Calculated properties

BEEF-vdW run on tetragonal H4NI, 2D sheet, 1 layer finished: mean electron effective mass = 0.52 m_e
hybrid DFT (HSE06) run on B1 InN, Mg at the In position (MgIn), 1 in 16 finished: theoretical widest gap near the Fermi level = 0.978 eV, theoretical gap between filled and empty levels = 0.000 eV; vs lab value: undoped InN (P63mc): band gap 0.71 eV (10 K)